Relaxed structures from a DFT study of Nb on Zn's site in ZnS (F-43m)

They can include metastable forms and reference structures, such as a clean host or a free molecule. Learned potentials proposed many of the starting structures, and made any amorphous part.

A periodic cell (NbS27Zn26, charge +1, net moment 2 μB), relaxed in HSE06 with forces of up to 0.18 eV/Å left:
54
Lattice="-8.0852 0 8.0852 0 8.0852 8.0852 -8.0852 8.0852 0" pbc="T T T"
Zn -2.721 2.731 0.031
Zn -5.346 5.353 0.028
Zn -2.733 0.036 2.731
Zn -5.388 2.704 2.696
Zn -0.03 2.733 2.723
Zn -8.059 5.354 2.739
Zn -2.699 5.395 2.7
Zn -5.354 8.068 2.729
S -4.043 4.043 4.044
S -6.739 6.742 4.044
S -9.429 9.43 4.046
Zn -0.028 5.355 5.347
Zn -5.353 0.036 5.353
Zn -8.056 2.73 5.364
Zn -2.695 2.704 5.387
Zn -10.77 5.405 5.4
Zn -5.388 5.397 5.386
Zn -8.086 8.092 5.399
Zn -2.727 8.068 5.358
Zn -5.4 10.778 5.401
S -6.737 4.05 6.738
S -9.432 6.741 6.74
S -4.045 6.742 6.739
S -12.123 9.432 6.739
S -6.74 9.431 6.741
S -9.43 12.126 6.741
Zn -5.362 2.732 8.055
Zn -8.085 5.409 8.084
Zn -2.738 5.356 8.057
Zn -10.772 8.093 8.085
Zn -5.4 8.092 8.085
Zn -8.085 10.779 8.084
Nb -8.079 16.127 8.09
S -9.43 4.052 9.432
S -12.124 6.74 9.432
S -6.739 6.741 9.433
S -9.429 9.432 9.43
S -4.046 9.431 9.431
S -12.131 12.121 9.442
S -6.74 12.126 9.431
S -14.8 9.459 9.456
S -9.477 14.778 9.477
Zn -5.399 5.405 10.77
Zn -8.085 8.094 10.771
Zn -10.77 10.777 10.77
S -9.43 6.741 12.125
S -12.126 9.448 12.131
S -6.739 9.432 12.125
S -14.812 12.122 12.123
S -9.443 12.12 12.134
S -12.127 14.815 12.129
S -9.451 9.454 14.808
S -12.12 12.12 14.814
S -14.777 14.777 14.779

A periodic cell (NbS27Zn26, net moment 3 μB), relaxed in HSE06:
54
Lattice="-8.0852 0 8.0852 0 8.0852 8.0852 -8.0852 8.0852 0" pbc="T T T"
Zn -2.756 2.754 0.024
Zn -5.391 5.4 0.026
Zn -5.378 2.685 2.704
Zn -8.058 5.399 2.698
Zn -2.681 5.37 2.7
Zn -10.769 8.071 2.71
Zn -5.376 8.057 2.709
S -9.421 9.425 4.049
S -4.031 4.025 4.056
S -6.724 6.723 4.066
Zn -8.058 2.753 5.328
Zn -2.758 8.023 5.324
Zn -10.772 5.396 5.398
Zn -5.385 5.371 5.405
Zn -13.461 8.072 5.402
Zn -8.078 8.086 5.397
Zn -10.766 10.776 5.404
Zn -5.384 10.777 5.397
S -9.422 6.732 6.75
S -12.122 9.427 6.748
S -6.729 9.424 6.748
S -9.423 12.127 6.749
S -6.728 4.016 6.753
S -4.04 6.716 6.751
Zn -8.081 5.383 8.088
Zn -10.775 8.087 8.092
Zn -5.384 8.085 8.09
Zn -13.46 10.771 8.116
Zn -8.078 10.783 8.091
Zn -10.766 13.475 8.108
S -9.416 4.018 9.44
S -12.104 6.722 9.446
S -6.738 6.732 9.434
S -9.422 9.425 9.439
S -4.029 9.418 9.442
S -12.118 12.124 9.444
S -6.725 12.112 9.445
S -14.783 9.409 9.475
S -9.416 14.808 9.458
Zn -5.387 5.395 10.781
Zn -8.081 8.087 10.786
Zn -16.141 10.773 10.797
Zn -10.773 10.775 10.787
S -9.418 6.714 12.128
S -12.146 9.433 12.11
S -6.725 9.419 12.14
S -14.81 12.127 12.136
S -9.437 12.155 12.102
S -12.123 14.818 12.133
Zn -16.149 13.475 13.489
S -9.646 9.609 14.607
S -12.154 12.157 14.82
S -14.801 14.811 14.84
Nb -8.238 8.252 16.021

A periodic cell (NbS27Zn26, charge -1), relaxed in HSE06:
54
Lattice="-8.0852 0 8.0852 0 8.0852 8.0852 -8.0852 8.0852 0" pbc="T T T"
S -4.04 4.036 4.044
S -6.733 6.728 4.042
S -9.435 9.426 4.033
Zn -10.786 5.404 5.385
Zn -5.391 5.391 5.396
Zn -8.086 8.09 5.375
Zn -10.782 10.766 5.39
S -6.734 4.033 6.737
S -9.429 6.738 6.741
S -4.034 6.728 6.738
S -12.138 9.425 6.735
S -6.736 9.426 6.74
S -9.437 12.116 6.733
Nb -8.09 0.049 8.08
Zn -8.085 5.38 8.086
Zn -10.796 8.09 8.084
Zn -5.372 8.09 8.087
Zn -13.461 10.786 8.109
Zn -8.085 10.794 8.085
Zn -10.764 13.476 8.112
S -9.433 4.032 9.436
S -12.131 6.729 9.436
S -6.739 6.739 9.43
S -9.432 9.426 9.434
S -4.028 9.424 9.438
S -12.123 12.137 9.437
S -6.729 12.114 9.441
S -9.429 14.795 9.438
S -14.769 9.482 9.49
Zn -10.775 5.392 10.777
Zn -5.385 5.402 10.784
Zn -13.463 8.098 10.793
Zn -8.084 8.089 10.796
Zn -16.148 10.788 10.797
Zn -10.779 10.794 10.775
Zn -5.386 10.764 10.783
Zn -8.103 13.474 10.77
Zn -10.76 16.121 10.766
S -9.433 6.729 12.134
S -6.732 9.424 12.14
S -12.129 9.459 12.126
S -14.815 12.138 12.133
S -9.443 12.138 12.122
S -12.128 14.834 12.128
Zn -10.797 8.097 13.458
Zn -13.48 10.794 13.478
Zn -8.102 10.794 13.455
Zn -16.147 13.474 13.489
Zn -13.491 16.121 13.494
S -9.496 9.494 14.756
S -12.134 12.138 14.815
S -14.821 14.796 14.823
Zn -13.488 13.476 16.149
Zn -10.798 10.793 16.15

A periodic cell (NbS27Zn26, charge -1, net moment 4 μB), relaxed in HSE06:
54
Lattice="-8.0852 0 8.0852 0 8.0852 8.0852 -8.0852 8.0852 0" pbc="T T T"
Zn -2.603 2.615 0.052
Zn -0.035 2.624 2.625
Zn -8.075 5.398 2.686
Zn -5.332 8.03 2.735
Zn -10.764 8.085 2.689
S -4.039 4.027 4.044
S -6.723 6.713 4.062
S -9.437 9.419 4.067
Zn -2.736 8.01 5.305
Zn -5.39 5.361 5.41
Zn -8.078 8.085 5.389
Zn -10.769 10.777 5.401
S -9.43 6.722 6.73
S -4.039 6.715 6.74
S -12.12 9.415 6.732
S -6.728 9.429 6.733
S -9.42 12.129 6.738
S -6.733 4.003 6.752
Zn -8.079 5.394 8.082
Zn -10.78 8.073 8.086
Zn -5.383 8.086 8.08
Zn -13.414 10.785 8.107
Zn -8.081 10.782 8.084
Zn -10.745 13.49 8.101
Nb -8.306 0.38 8.185
S -9.422 4.075 9.437
S -12.124 6.708 9.421
S -6.722 6.723 9.431
S -9.433 9.423 9.435
S -4.057 9.412 9.444
S -12.101 12.147 9.443
S -6.732 12.128 9.424
S -9.448 14.79 9.485
S -14.628 9.486 9.573
Zn -10.777 5.385 10.77
Zn -8.082 8.075 10.776
Zn -10.784 10.775 10.793
Zn -5.391 10.777 10.764
Zn -13.484 13.457 10.81
S -9.413 6.699 12.112
S -12.137 9.437 12.13
S -6.718 9.413 12.112
S -14.851 12.105 12.122
S -9.441 12.155 12.105
S -12.133 14.818 12.14
Zn -8.062 10.815 13.388
Zn -13.463 10.814 13.476
Zn -16.115 13.499 13.503
Zn -10.813 13.452 13.494
Zn -13.503 16.123 13.504
S -9.618 9.563 14.526
S -12.118 12.105 14.874
S -14.886 14.887 14.873
Zn -13.513 13.509 16.114

A periodic cell (NbS27Zn26, charge +3), relaxed in DD-RSH-CAM with forces of up to 0.18 eV/Å left:
54
Lattice="-8.0852 0 8.0852 0 8.0852 8.0852 -8.0852 8.0852 0" pbc="T T T"
Zn -2.792 2.796 0.111
Zn -5.298 5.305 0.09
Zn -5.389 2.708 2.699
Zn -2.701 5.392 2.702
Zn -2.785 0.104 2.785
Zn -0.105 2.793 2.788
Zn -7.995 5.301 2.791
Zn -5.299 7.995 2.785
S -4.041 4.041 4.043
S -6.746 6.748 4.058
S -9.42 9.423 4.062
Zn -5.297 0.105 5.297
Zn -7.981 2.789 5.301
Zn -0.09 5.305 5.297
Zn -2.789 7.989 5.297
Zn -2.696 2.706 5.388
Zn -10.758 5.418 5.412
Zn -5.384 5.391 5.382
Zn -8.083 8.09 5.428
Zn -5.414 10.764 5.413
S -6.748 4.062 6.748
S -9.43 6.741 6.74
S -4.06 6.748 6.747
S -12.107 9.423 6.748
S -6.74 9.433 6.74
S -9.42 12.115 6.748
Zn -5.297 2.793 7.979
Zn -2.786 5.306 7.993
Zn -8.085 5.436 8.084
Zn -10.742 8.09 8.086
Zn -5.429 8.09 8.083
Zn -8.085 10.751 8.085
Nb -8.076 16.117 8.095
S -9.421 4.064 9.423
S -12.111 6.748 9.424
S -6.739 6.741 9.431
S -14.869 9.399 9.382
S -9.43 9.432 9.43
S -4.064 9.423 9.423
S -6.748 12.116 9.423
S -9.433 14.838 9.429
S -12.13 12.123 9.458
Zn -8.087 8.09 10.741
Zn -5.411 5.418 10.758
Zn -10.758 10.764 10.757
S -9.422 6.749 12.112
S -6.749 9.423 12.109
S -12.126 9.462 12.129
S -14.796 12.124 12.124
S -9.459 12.12 12.135
S -12.126 14.799 12.127
S -12.123 12.123 14.797
S -14.822 14.837 14.824
S -9.375 9.384 14.887

A periodic cell (NbS27Zn26, charge +2, net moment 1 μB), relaxed in DD-RSH-CAM with forces of up to 0.11 eV/Å left:
54
Lattice="-8.0852 0 8.0852 0 8.0852 8.0852 -8.0852 8.0852 0" pbc="T T T"
Zn -2.74 2.752 0.078
Zn -5.308 5.321 0.073
Zn -5.394 2.704 2.706
Zn -2.692 5.399 2.714
Zn -5.334 8.04 2.75
Zn -2.761 0.068 2.762
Zn -0.059 2.762 2.757
Zn -8.04 5.337 2.752
S -4.042 4.043 4.043
S -6.753 6.752 4.037
S -9.419 9.424 4.048
Zn -5.326 0.067 5.325
Zn -8.027 2.758 5.331
Zn -0.047 5.338 5.333
Zn -2.748 8.038 5.337
Zn -2.692 2.704 5.38
Zn -10.766 5.406 5.411
Zn -5.394 5.399 5.37
Zn -8.084 8.091 5.415
Zn -5.398 10.77 5.413
S -6.748 4.063 6.731
S -9.431 6.74 6.739
S -4.062 6.748 6.731
S -12.111 9.429 6.736
S -6.739 9.433 6.741
S -9.422 12.119 6.738
Zn -5.341 2.757 8.007
Zn -2.775 5.324 8.009
Zn -8.085 5.42 8.085
Zn -10.759 8.091 8.084
Zn -5.413 8.091 8.086
Zn -8.085 10.765 8.085
Nb -8.078 16.118 8.094
S -9.422 4.063 9.439
S -12.108 6.747 9.439
S -6.738 6.74 9.431
S -14.821 9.441 9.393
S -9.431 9.432 9.429
S -4.059 9.429 9.435
S -12.138 12.118 9.441
S -6.747 12.119 9.433
S -9.491 14.802 9.42
Zn -5.404 5.407 10.76
Zn -8.086 8.091 10.754
Zn -10.771 10.77 10.757
S -9.416 6.752 12.132
S -6.751 9.424 12.123
S -12.125 9.455 12.129
S -14.796 12.123 12.131
S -9.457 12.122 12.127
S -12.127 14.799 12.129
S -12.113 12.115 14.815
S -14.766 14.798 14.836
S -9.425 9.428 14.873

A periodic cell (NbS27Zn26, charge +1, net moment 2 μB), relaxed in DD-RSH-CAM:
54
Lattice="-8.0852 0 8.0852 0 8.0852 8.0852 -8.0852 8.0852 0" pbc="T T T"
Zn -2.723 2.732 0.032
Zn -5.343 5.351 0.029
Zn -2.735 0.037 2.734
Zn -5.389 2.704 2.697
Zn -0.03 2.734 2.725
Zn -8.058 5.351 2.742
Zn -2.699 5.396 2.699
Zn -5.353 8.067 2.732
S -4.042 4.043 4.043
S -6.739 6.743 4.046
S -9.429 9.432 4.047
Zn -0.028 5.353 5.344
Zn -5.35 0.037 5.35
Zn -8.055 2.732 5.362
Zn -2.696 2.703 5.388
Zn -10.77 5.404 5.401
Zn -5.387 5.396 5.386
Zn -8.086 8.092 5.4
Zn -2.728 8.067 5.357
Zn -5.4 10.776 5.401
S -6.739 4.053 6.739
S -9.431 6.741 6.739
S -4.047 6.743 6.739
S -12.122 9.432 6.74
S -6.74 9.432 6.74
S -9.429 12.127 6.74
Zn -5.36 2.734 8.053
Zn -8.085 5.409 8.085
Zn -2.741 5.353 8.055
Zn -10.77 8.092 8.084
Zn -5.401 8.092 8.085
Zn -8.085 10.777 8.085
Nb -8.079 16.126 8.091
S -9.431 4.053 9.432
S -12.123 6.743 9.432
S -6.738 6.741 9.432
S -9.43 9.432 9.431
S -4.048 9.433 9.431
S -12.132 12.122 9.446
S -6.74 12.127 9.431
S -14.795 9.464 9.458
S -9.482 14.774 9.481
Zn -5.4 5.404 10.77
Zn -8.085 8.092 10.77
Zn -10.77 10.776 10.77
S -9.43 6.743 12.125
S -6.74 9.432 12.123
S -12.126 9.45 12.13
S -14.808 12.122 12.124
S -9.446 12.12 12.135
S -12.127 14.811 12.129
S -9.453 9.458 14.804
S -12.12 12.12 14.81
S -14.772 14.774 14.775

A periodic cell (NbS27Zn26, net moment 3 μB), relaxed in DD-RSH-CAM with forces of up to 0.15 eV/Å left:
54
Lattice="-8.0852 0 8.0852 0 8.0852 8.0852 -8.0852 8.0852 0" pbc="T T T"
Zn -2.758 2.755 0.023
Zn -5.394 5.403 0.029
Zn -5.378 2.682 2.705
Zn -8.055 5.402 2.694
Zn -2.678 5.367 2.7
Zn -10.766 8.069 2.71
Zn -5.379 8.053 2.706
S -9.422 9.427 4.048
S -4.031 4.026 4.055
S -6.723 6.723 4.07
Zn -8.058 2.755 5.325
Zn -2.76 8.022 5.322
Zn -10.772 5.395 5.398
Zn -5.385 5.369 5.409
Zn -13.462 8.07 5.406
Zn -8.079 8.086 5.397
Zn -10.766 10.776 5.404
Zn -5.384 10.776 5.397
S -9.422 6.733 6.749
S -12.123 9.428 6.748
S -6.73 9.425 6.748
S -9.424 12.129 6.748
S -6.729 4.014 6.756
S -4.039 6.716 6.754
Zn -8.081 5.383 8.088
Zn -10.775 8.087 8.092
Zn -5.384 8.084 8.09
Zn -13.461 10.767 8.119
Zn -8.079 10.783 8.091
Zn -10.762 13.477 8.11
S -9.413 4.015 9.44
S -12.101 6.722 9.446
S -6.738 6.733 9.434
S -9.422 9.426 9.438
S -4.027 9.416 9.443
S -12.117 12.125 9.444
S -6.725 12.109 9.446
S -14.791 9.4 9.467
S -9.406 14.817 9.45
Zn -5.387 5.394 10.782
Zn -8.081 8.086 10.786
Zn -16.137 10.769 10.796
Zn -10.773 10.774 10.787
S -9.416 6.714 12.128
S -12.15 9.432 12.107
S -6.725 9.417 12.141
S -14.811 12.128 12.137
S -9.435 12.16 12.098
S -12.123 14.817 12.133
Zn -16.147 13.476 13.493
S -9.646 9.608 14.606
S -12.158 12.162 14.821
S -14.809 14.82 14.85
Nb -8.241 8.257 16.018

A periodic cell (NbS27Zn26, charge -1), relaxed in DD-RSH-CAM:
54
Lattice="-8.0852 0 8.0852 0 8.0852 8.0852 -8.0852 8.0852 0" pbc="T T T"
S -4.04 4.037 4.044
S -6.733 6.729 4.042
S -9.436 9.426 4.033
Zn -10.786 5.403 5.385
Zn -5.391 5.39 5.397
Zn -8.086 8.089 5.375
Zn -10.782 10.765 5.389
S -6.735 4.032 6.738
S -9.429 6.739 6.741
S -4.035 6.729 6.738
S -12.138 9.426 6.735
S -6.736 9.426 6.74
S -9.438 12.116 6.732
Nb -8.09 0.051 8.08
Zn -8.085 5.379 8.086
Zn -10.796 8.089 8.084
Zn -5.372 8.088 8.087
Zn -13.462 10.784 8.108
Zn -8.085 10.793 8.085
Zn -10.763 13.476 8.11
S -9.433 4.032 9.436
S -12.13 6.729 9.436
S -6.739 6.739 9.43
S -9.431 9.426 9.433
S -4.028 9.425 9.439
S -12.123 12.138 9.436
S -6.728 12.115 9.441
S -9.428 14.796 9.437
S -14.769 9.481 9.49
Zn -10.775 5.391 10.777
Zn -5.385 5.401 10.784
Zn -13.463 8.097 10.792
Zn -8.084 8.088 10.797
Zn -16.149 10.787 10.796
Zn -10.778 10.793 10.774
Zn -5.385 10.763 10.784
Zn -8.101 13.475 10.77
Zn -10.759 16.123 10.765
S -9.434 6.729 12.134
S -6.731 9.425 12.14
S -12.129 9.459 12.126
S -14.816 12.139 12.133
S -9.442 12.139 12.121
S -12.128 14.835 12.128
Zn -10.797 8.097 13.459
Zn -13.48 10.793 13.478
Zn -8.102 10.793 13.456
Zn -16.149 13.475 13.49
Zn -13.491 16.124 13.495
S -9.496 9.493 14.756
S -12.134 12.139 14.816
S -14.822 14.797 14.824
Zn -10.797 10.791 16.151
Zn -13.488 13.477 16.151

A periodic cell (NbS27Zn26, charge -1, net moment 4 μB), relaxed in DD-RSH-CAM:
54
Lattice="-8.0852 0 8.0852 0 8.0852 8.0852 -8.0852 8.0852 0" pbc="T T T"
Zn -2.603 2.621 0.056
Zn -0.036 2.631 2.629
Zn -8.065 5.394 2.685
Zn -2.696 5.382 2.686
Zn -5.336 8.029 2.736
Zn -10.751 8.08 2.681
S -4.04 4.027 4.047
S -6.719 6.708 4.069
S -9.437 9.42 4.066
Zn -2.738 8.007 5.299
Zn -5.385 5.359 5.419
Zn -8.078 8.085 5.388
Zn -10.775 10.77 5.4
S -9.431 6.726 6.728
S -4.031 6.713 6.744
S -12.126 9.412 6.734
S -6.728 9.427 6.735
S -9.423 12.12 6.737
S -6.733 4.002 6.758
Zn -8.077 5.402 8.081
Zn -10.784 8.072 8.087
Zn -5.378 8.087 8.08
Zn -13.418 10.781 8.116
Zn -8.081 10.777 8.086
Zn -10.734 13.488 8.105
Nb -8.319 0.403 8.156
S -9.419 4.082 9.436
S -12.128 6.706 9.422
S -6.719 6.728 9.431
S -9.434 9.421 9.436
S -4.053 9.41 9.445
S -12.097 12.148 9.444
S -6.728 12.118 9.428
S -9.419 14.8 9.471
S -14.647 9.474 9.566
Zn -8.082 8.075 10.777
Zn -10.783 10.773 10.796
Zn -5.384 10.768 10.769
Zn -13.482 13.456 10.809
S -9.414 6.695 12.11
S -12.142 9.439 12.127
S -6.715 9.41 12.114
S -14.849 12.108 12.125
S -9.439 12.162 12.099
S -12.131 14.817 12.14
Zn -8.054 10.824 13.381
Zn -13.463 10.813 13.479
Zn -10.811 13.449 13.495
Zn -16.12 13.494 13.506
Zn -13.505 16.112 13.507
S -9.628 9.58 14.507
S -12.123 12.111 14.878
S -14.907 14.894 14.885
Zn -13.523 13.509 16.117
